First-principles data

Q: What does r2SCAN shifted to the HSE06 gap give for Bi2WO6 (Cmc21)?
A: The direct absorption edge (α = 1 μm⁻¹) is 4.36 eV, the computed onset–gap separation (E_onset − E_gap) is 0.77 eV, the direct absorption edge (α = 10 μm⁻¹) is 4.80 eV, the direct absorption coefficient at 589 nm is 0.00 per μm and the maximum theoretical PV efficiency for a 0.5-micrometer-thick absorber (direct absorption only) is 0.1 %.

Q: What does DFT-r2SCAN give for Sc2AgAl8 (P4/mmm)?
A: The L* value is 81, the a* (CIELAB colour) is -3, the b* value is -3 and the colour coordinate C* (CIELAB) is 4.

Task: estimate the DFT-r2SCAN result for ThNi2H2 (P6/mmm).
Answer: cell volume per atom 11.3 Å3/atom
In experiments on it, the volume is 10.25 Å³/atom (diffraction).

Q: What does r2SCAN+rVV10 give for Na3TlCl6 (P-31c)?
A: The EFG Vzz (Tl) is -2.95 ×10²¹ V/m², the quadrupole asymmetry parameter for thallium is 0.00, the EFG Vzz (Cl) is 12.1 ×10²¹ V/m², the quadrupole asymmetry parameter for chlorine is 0.18, the abs(CQ) for Cl is 24.0 MHz and the highest nuclear quadrupole resonance frequency of chlorine is 12.1 MHz.